Task: estimate the TASK result for BiS₂Sb₃Se₂Te₂ (space group Pm, no. 6) (-3.6% strain applied along the [100] axis).
Answer: theoretical energy gap 0.80 eV

Task: estimate the r²SCAN result for Ag₃Al₄Ir₆Rh₃ (space group Cm, no. 8) (under 8 GPa).
Answer: theoretical energy gap 0.00 eV

Q: What does HSE give for Ca₃Ga₂O₆ (space group I4/mmm, no. 139) (-1% strain applied along the [100] axis)?
A: The theoretical energy gap is 3.27 eV.

Task: estimate the HSE result for alpha-cristobalite O₂Si (space group P4₁2₁2, no. 92).
Answer: theoretical energy gap 7.40 eV
In experiments on O2Si (P3221), the optical gap is 8.5 eV (the onset of absorption, not the exciton's peak, at 80 K, by optical absorption, on a single crystal).